Simulation summary

formula & space group & system & theory & remark & result & experimental value \\
\hline
RhPdAuIn₂ & Cmmm, no. 65 & - & r2SCAN+rVV10 & - & crystal density 12.51 g/cc; cohesive energy 4.28 eV/atom; D(E$_{F}$) 0.382 per eV per atom & - \\
Zr$_{3}$As$_{2}$N$_{2}$ & P-3m1, no. 164 & - & GGA-PBEsol & - & atomic volume 15 Å^3/atom & - \\
LiBaMg$_{3}$Te$_{4}$I & P2$_{1}$3, no. 198 & - & r2SCAN+rVV10 & - & atomic volume 35 Å^3/atom & - \\
Mg$_{6}$SbPN$_{2}$ & Fm-3m, no. 225 & - & HSE06 with spin-orbit coupling where it matters, at 300 K & - & valence-band DOS effective mass m$_{d}$* from HSE06 0.72 m₀ & - \\
D022 TaAl3 & I4/mmm & (112) surface & r²SCAN & - & surface energy per unit area 1.8 J/m^2 & - \\
Ba3TeO6 & R-3 & - & r2SCAN+rVV10 & - & K$_{0}$ 86 GPa & - \\
CaHfO$_{3}$ & R3c, no. 161 & - & r²SCAN & - & total magnetic moment per atom 0.0 μB per atom & - \\
Ta$_{10}$Ge$_{6}$Si & P-31m, no. 162 & He in an interstitial position & r²SCAN & - & change in the cell's net magnetic moment due to a single helium interstitial 0.00 Bohr magnetons & - \\
CsBa$_{4}$Si$_{5}$(010) surface & Cmcm, no. 63 & - & RPBE & relaxed again to a b axis 8% longer than its try's & ΔE_O (RPBE) -1.60 eV & - \\
La$_{4}$C$_{3}$ & I-43d, no. 220 & - & r2SCAN+rVV10 & - & atomic volume 21 Å^3/atom & - \\
UOCl$_{4}$ & I4/m, no. 87 & - & r²SCAN & - & total magnetic moment per atom 0.0 μB per atom & - \\
Si$_{2}$O$_{3}$Cl$_{2}$ & C2, no. 5 & - & r2SCAN+rVV10 & - & atomic volume 20 Å^3/atom & Si2O3Cl2 (R-3): volume 20.34 Å³/atom (291 K, diffraction) \\
MgPtIn & F-43m, no. 216 & - & r²SCAN & - & formation energy per atom -0.7 eV/atom & - \\
Sc$_{4}$Ru$_{3}$In & P4/mmm, no. 123 & - & r²SCAN & - & total magnetic moment per atom 0.0 μB per atom & - \\
V2CrB6 & P6/mmm & - & revTPSS & - & crystal density 5.28 g/cc; D(E$_{F}$) 0.45 per eV per atom & - \\
MnFe$_{3}$Co$_{4}$ & Im-3m, no. 229 & - & r2SCAN, from the Fermi surface & - & mean plasma frequency 5.55 eV & - \\